Formula  Symmetry  System  lab value  Functional  Volume [Å³ per atom]
barium azide (Ba(N₃)₂)  #11  -  -  r²SCAN  16.2
CsVMo₂O₈  #164  -  volume 18.45 Å³/atom (diffraction)  PBE  19.9
Ca₂MnTiN₄  #166  -  -  r²SCAN  11.2
InTeI  P21/c  -  volume 38.96 Å³/atom (diffraction)  PBE  45.3
ScNbC2  P63/mmc  -  -  r²SCAN  11.8
BaIr₂Sn₂  #139  no spin  -  r²SCAN  24.0
LiCu₂Ge  #225  -  volume 12.78 Å³/atom (diffraction)  r²SCAN  12.4
molybdenum triselenide (MoSe₃)  #38  -  -  r2SCAN+D4  26.3
MoSBr  #216  -  -  r²SCAN  21.0
Rb₃Au₆Hg  #65  -  -  r²SCAN  28.2
FeMoCl6  P2  -  -  r2SCAN+U+rVV10  22.2
Ni₂AlO₄  #227  -  -  r²SCAN  9.5